Formula	Space group	System	Method	Result	observed
Ge2Sb2S5	-	atomically thin sheet, 2L, θ = 0°, S aligned over a deeper S atom	r2SCAN+rVV10	ionisation energy 5.42 eV	-
NaMgAs	P4/nmm	-	DFT-PBEsol	volume 22.7 Å³ per atom	volume 23.18 Å³/atom (diffraction)